Calculated properties

YRh2GeAs in I4mm by MACE-MPA-0 (machine-learned potential) -> bulk elastic modulus 124 GPa
Sc-Zr-Pd compound Sc$_{2}$ZrPd$_{3}$ in P4/mmm, #123 by r²SCAN+SOC -> E$_{f}$ -0.81 eV/atom
barium hexafluorogermanate in R$\bar{3}$, #148 by DFT (PBEsol) -> E$_{f}$ -3.08 eV/atom
Hf-Ti-In compound Hf$_{3}$Ti$_{2}$In in Cmmm, #65, at p = 3 GPa by r2SCAN meta-GGA -> unit cell dimension a 4.309 Å, b 13.18 Å, c 4.190 Å, density 10.41 g/cc, average nearest-neighbor distance 2.970 Å, d$_{min}$(Ti–first shell) 2.952 Å
MgTe in F-43m, +2% uniaxial strain along [001], other dimensions held by GW (G₀W₀@r²SCAN) -> theoretical smallest valence-to-conduction band gap at the same k-point 3.896 eV; vs expt.: unstrained MgTe (F-43m): band gap = 3.6 eV
calcium indium chromium fluoride (CaInCrF$_{6}$) in P312, #149 by r2SCAN meta-GGA -> Debye characteristic temperature from elastic data 211.2 K
LaSnSbS$_{6}$ in P312, #149 by HSE06 hybrid DFT -> theoretical E$_{g}$ 1.76 eV
Pd-Au-Co-Sn compound PdAuCoSn$_{2}$ in P3m1, #156 by PET-OMat-S (machine-learned potential) -> Hill-averaged shear modulus G$_{H}$ 24.34 GPa, Young's modulus (Voigt–Reuss–Hill average) 67.98 GPa, elastic stiffness coefficient c$_{11}$ 142.1 GPa, elastic stiffness coefficient c$_{12}$ 100.7 GPa, elastic stiffness coefficient c$_{13}$ 81.71 GPa, elastic stiffness coefficient c$_{33}$ 170.7 GPa
YPt2Cu in P4/mmm by r2SCAN meta-GGA -> cell volume per atom 16.7 A^3/atom
Ca-La-Cd compound CaLa$_{2}$Cd$_{3}$ in P4/mmm, #123 by HSE06 hybrid DFT -> theoretical E$_{g}$ 0.00 eV
hafnium niobium nitride (HfNb$_{2}$N) in P4/nmm, #129 by OFR2 (remark: doubtful: the average over energy may be far from the value at the Fermi level itself, and can even change the other way) -> N(E) within ~0.2 eV of E$_{F}$ 0.808 states/eV per atom
ordered MgSe0.125S0.125Te0.75 in Pm, no. 6, -2% uniaxial strain along [010] by HSE06 hybrid DFT -> distance from Se to its farthest first-shell neighbor 2.583 Å, mean ε$_{trans}$ 0.660 %
BaTa2As2O11 in R-3m, +2.4% biaxial strain in the (11-20) plane, other dimensions held by r2SCAN meta-GGA -> theoretical smallest valence-to-conduction band gap at the same k-point 3.197 eV
CsRbLi2Zn2S4 in C2 by r2SCAN meta-GGA -> cell volume per atom 22.9 A^3/atom
Sr-Ru-Ga compound Sr$_{2}$RuGa in R3m, #160, (0001) plane strained biaxially by +1.5% by PET-MAD-S 1.6 (machine-learned potential) -> strain energy per atom 4.781 meV atom⁻¹, mean biaxial stress (tension positive) 1.496 GPa
Zn$_{7}$Se$_{4}$S$_{2}$Te in Cm, #8, under +3.6% shear between [001] and [010] by DFT (PBEsol) (remark: without LO-TO splitting) -> ω$_{max}$(Γ) 320 cm-1